DFT results

Q: What does HISS+SOC give for In4AlP2Sb3 in Imm2?
A: The calculated direct gap E<sub>g</sub>,dir is 0.797 eV.

Q: What does HSE give for orthorhombic BaCu<sub>2</sub>S<sub>2</sub> in Pnma?
A: The calculated direct gap E<sub>g</sub>,dir is 2.123 eV.
When BaCu2S2 (Pnma) is measured, the band gap is 2.3 eV (α).

Q: What does HSE give for the (010) surface of monoclinic Pb<sub>4</sub>SnS<sub>4</sub>Se in Cm (8.4 Å thick)?
A: The calculated direct gap E<sub>g</sub>,dir is 1.903 eV.

Q: What does r²SCAN give for the (110) surface of monoclinic Mg<sub>2</sub>Nb<sub>2</sub>O<sub>7</sub> in C2/m (10.4 Å thick)?
A: The calculated direct gap E<sub>g</sub>,dir is 3.679 eV.

Q: What does HSE give for Hg2Zn3Se4Te in R3m?
A: The calculated direct gap E<sub>g</sub>,dir is 0.635 eV.

Q: What does HSE12s give for the (100) surface of Ca2SnO4 in Pbam (8.6 Å film)?
A: The calculated direct gap E<sub>g</sub>,dir is 3.228 eV.
As measured, bulk Ca2SnO4 (Pbam) has a band gap of 5.05 eV.

Q: What does AM05 give for the (100) surface of tetragonal CdHg<sub>4</sub>Se<sub>2</sub>Te<sub>3</sub> in I-4m2 (4.5 Å thick)?
A: The calculated direct gap E<sub>g</sub>,dir is 1.539 eV.

Task: estimate the GGA-PBEsol result for the (010) surface of monoclinic K<sub>2</sub>CaSn<sub>2</sub>S<sub>4</sub> in C2/m (6.0 Å thick).
Answer: calculated direct gap E<sub>g</sub>,dir 2.063 eV

Q: What does HISS give for rhombohedral Ga<sub>2</sub>Al<sub>2</sub>NP<sub>3</sub> in R3m?
A: The calculated direct gap E<sub>g</sub>,dir is 1.230 eV and the harmonic average of the effective mass of holes over crystal directions is 0.312 mₑ.

Q: What does GGA-PBEsol give for the (11-20) surface of rhombohedral Pb<sub>4</sub>SnS<sub>5</sub> in R-3m (4.2 Å thick)?
A: The calculated direct gap E<sub>g</sub>,dir is 1.526 eV.

Task: estimate the HISS result for the (100) surface of tetragonal Fr<sub>2</sub>MgF<sub>4</sub> in I4/mmm (8.4 Å thick).
Answer: calculated direct gap E<sub>g</sub>,dir 7.196 eV

Task: estimate the r²SCAN+rVV10 result for the (110) surface of beta-PbO<sub>2</sub> in P4<sub>2</sub>/mnm (14.1 Å thick) (remark: doubtful: the gap is so narrow that the bands may be crossed or inverted).
Answer: calculated direct gap E<sub>g</sub>,dir 0.140 eV

Task: estimate the HISS result for a nanosheet of hexagonal ordered InSe<sub>0.5</sub>S<sub>0.5</sub> in P6<sub>3</sub>mc (2L).
Answer: calculated direct gap E<sub>g</sub>,dir 2.424 eV

Q: What does r²SCAN give for cubic LiNbIrAl in F-43m?
A: The calculated direct gap E<sub>g</sub>,dir is 1.094 eV.

Task: estimate the SCAN+rVV10 result for a nanosheet of monoclinic ordered Hf<sub>0.2</sub>Zr<sub>0.8</sub>Se<sub>2</sub> in C2/m (2L).
Answer: calculated direct gap E<sub>g</sub>,dir 0.778 eV

Q: What does optB86b-vdW give for a nanosheet of trigonal RhPCl<sub>2</sub> in P3m1 (3L)?
A: The calculated direct gap E<sub>g</sub>,dir is 0.795 eV.

Q: What does TASK give for a nanosheet of rhombohedral Sr<sub>2</sub>TeBr<sub>2</sub> in R-3m (layer number N = 1)?
A: The calculated direct gap E<sub>g</sub>,dir is 4.910 eV.

Q: What does HSE give for the (010) surface of orthorhombic Ag<sub>2</sub>Au<sub>2</sub>AsF in Fdd2 (3.6 Å thick)?
A: The calculated direct gap E<sub>g</sub>,dir is 2.034 eV.

Task: estimate the HSE result for a thin film exposing the (100) face of Na<sub>3</sub>H<sub>2</sub>I (~9 Å thick, indexed on the ordered crystal's axes, outermost Na replaced by K).
Answer: calculated direct gap E<sub>g</sub>,dir 3.913 eV

Task: estimate the mBEEF result for the (100) surface of tetragonal ordered Mg<sub>0.5</sub>Zn<sub>0.5</sub>O in P4/nmm (9.0 Å thick).
Answer: calculated direct gap E<sub>g</sub>,dir 1.368 eV
Experimentally, Mg0.5Zn0.5O (alloy, P63mc) has a band gap of 4.5 eV (film).

Task: estimate the HSE12s result for the (11-20) surface of RbLiTeCl6 in P312 (6.6 Å film).
Answer: calculated direct gap E<sub>g</sub>,dir 2.900 eV

Task: estimate the r²SCAN result for the (001) surface of RhAsS in P213 (14.4 Å film).
Answer: calculated direct gap E<sub>g</sub>,dir 0.531 eV

Task: estimate the HSE result for the (100) surface of monoclinic La<sub>2</sub>Se<sub>3</sub> in P2<sub>1</sub>/m (8.2 Å thick).
Answer: calculated direct gap E<sub>g</sub>,dir 2.251 eV
When bulk La2Se3 (I-43d) is measured, the band gap is 2.3 eV.

Q: What does HSE give for the (001) surface of monoclinic Ba<sub>2</sub>SnTe<sub>3</sub> in C2/c (4.5 Å thick)?
A: The calculated direct gap E<sub>g</sub>,dir is 1.444 eV.

Task: estimate the mBEEF result for the (010) surface of monoclinic Ag<sub>2</sub>HgGeS<sub>3</sub>Te in Cm (8.0 Å thick).
Answer: calculated direct gap E<sub>g</sub>,dir 1.647 eV

Q: What does HSE give for TiPtO4 in I41md?
A: The calculated direct gap E<sub>g</sub>,dir is 2.357 eV.

Task: estimate the HSE result for the (10-11) surface of RaAs2O6 in P-31m (3.5 Å film).
Answer: calculated direct gap E<sub>g</sub>,dir 5.495 eV

Q: What does r²SCAN give for orthorhombic RbNa<sub>2</sub>H<sub>3</sub> in Immm?
A: The calculated direct gap E<sub>g</sub>,dir is 3.641 eV.

Q: What does GW (G0W0 from r²SCAN) give for a nanosheet of trigonal GeBiTe<sub>3</sub> in P-31m (3L)?
A: The calculated direct gap E<sub>g</sub>,dir is 1.340 eV.

Task: estimate the HSE result for the (100) surface of tetragonal Si<sub>7</sub>C in I-42m (10.3 Å thick).
Answer: calculated direct gap E<sub>g</sub>,dir 0.537 eV

Task: estimate the HSE06+D3 result for ZrWMoS6 in Cm.
Answer: calculated direct gap E<sub>g</sub>,dir 0.921 eV

Q: What does HSE give for the (110) surface of orthorhombic Cd<sub>2</sub>OSe in Cmc2<sub>1</sub> (7.2 Å thick) (remark: doubtful: the cells may differ in a second way, such as a distortion that only some of them made, so their differences needn't come from the stated change)?
A: The calculated direct gap E<sub>g</sub>,dir is 2.171 eV.